DFT results

Y2In3AlN6 (#8) by revTPSS => me* 0.08 m_0
rock-salt indium(III) phosphide by PBE => cell volume per atom 21 Å³/atom; vs lab value: InP (F-43m): volume = 25.27 Å³/atom (diffraction)
InGaSe2, nanosheet by PBE0@PBE => theoretical bandgap energy 3.0 eV
hcp Ru (P63/mmc), +1.5% biaxial strain in the (0001) plane by rSCAN => density of states N(E) averaged over approximately EF ± 0.2 eV 0.771 states/eV per atom, average band velocity magnitude at EF 6.938 10⁵ m/s
AlB3N4 (#25) by GFN1-xTB (tight binding) (remark: doubtful: it relaxed to a cell whose proportions differ from the given one's by over 8%) => theoretical smallest valence-to-conduction band gap at the same k-point 1.390 eV
Ba3ZrHf2O9 (#123) by MACE-MPA-0 (machine-learned potential) => compression modulus 156 GPa
Al2PAs (#31) by PBE => cell volume per atom 22 Å³/atom
calcium dichloride (#225) by r2SCAN+rVV10 => cell volume per atom 25 Å³/atom; vs lab value: CaCl2 (Pnnm): volume = 28.09 Å³/atom (diffraction)
PbGe2C (P3m1) by LDA => density of states N(E) averaged over approximately EF ± 0.2 eV 0.458 states/eV per atom, average band velocity magnitude at EF 5.581 10⁵ m/s
BaSnO2 (#99) by PBE (remark: doubtful) => orientationally averaged effective hole mass (harmonic average) 0.866 m_0
BiAsTe2 (#156) by vdW-DF-cx => cell volume per atom 31 Å³/atom
NbPO5 (P4/nmm), started as P4/n by HSE06 => theoretical bandgap energy 4.9 eV